DFT results

Task: estimate the HSE06 result for zavaritskite (BiOF).
Answer: calculated least direct gap 4.53 eV
Experiment gives BiOF (P4/nmm) a band gap of 3.4 eV.

Q: What does r2SCAN+rVV10 give for BiScSe3 in Pnma?
A: The shear modulus is 20 GPa and the Young's modulus is 51 GPa.

Q: What does r²SCAN give for ScTaBe2B2 in P-6m2?
A: The shear modulus is 167.2 GPa and the Young's modulus is 382 GPa.

Task: estimate the r2SCAN+rVV10 result for K3Au(N3)2 in P-3m1 (gap: HSE06, wavelength: 589, thickness: 500).
Answer: calculated Kane energy of the transition across the least direct gap 4.49 eV

Q: What does r²SCAN give for CoMnS2 in P3m1?
A: The density is 3.76 g/cm³, the energy above competing phases is 27 meV/atom and the cohesive energy is 4.25 eV/atom.

Task: estimate the HSE06 result for YbScAs2 in R-3m.
Answer: calculated band gap 0.0 eV

Task: estimate the r²SCAN result for MgCoGe in P4/nmm.
Answer: bulk modulus 104 GPa

Task: estimate the r²SCAN result for LiMgNb2B6 in R3m (ISPIN = 1).
Answer: density 4.47 g/cm³, cohesive energy 5.87 eV/atom and states at Fermi level 0.21 per eV per atom

Q: What does r2SCAN+U, with Eu²⁺ and U = 5 eV give for Eu2H3Cl in P-3m1?
A: The position of the lowest empty 4f level by r2SCAN+U is 8.4 eV and the position of the highest filled 4f level by r2SCAN+U is -2.0 eV.

Q: What does r²SCAN give for BaMg2P2 in P-3m1?
A: The volume is 25 Å³/atom.

Task: estimate the r2SCAN+rVV10 result for Gd2FeI2 in R-3m (remark: the magnetic order is undecided).
Answer: largest atomic moment 7.35 μB, magnetisation 0.00 T, size of the spin polarisation at Fermi level 0.0 % and lead of parallel spins over the best other order -225 meV per magnetic atom

Task: estimate the r²SCAN result for HfMnH7 in R3m.
Answer: formation energy -0.2 eV/atom

Task: estimate the TASK result for K2PdBr5 in P4/mmm.
Answer: calculated excess of the least direct gap over the band gap in TASK 0.01 eV

Task: estimate the r2SCAN+rVV10 result for La2SBr2 in R-3m.
Answer: formation energy -2.3 eV/atom

Task: estimate the r²SCAN result for Tl2SnS3 in P-1.
Answer: volume 28 Å³/atom
When Tl2SnS3 (C2/m) is measured, the volume is 27.15 Å³/atom (diffraction).

Q: What does the learned potential PET-MAD, at its own relaxed structure and not DFT's give for PbSiS3 in P-1?
A: The volume in a learned potential, at its own relaxed structure is 26.55 Å³ per atom, the formation energy in a learned potential, at its own relaxed structures is -0.729 eV per atom and the energy above rivals in a learned potential, at its own relaxed structures is 28 meV per atom.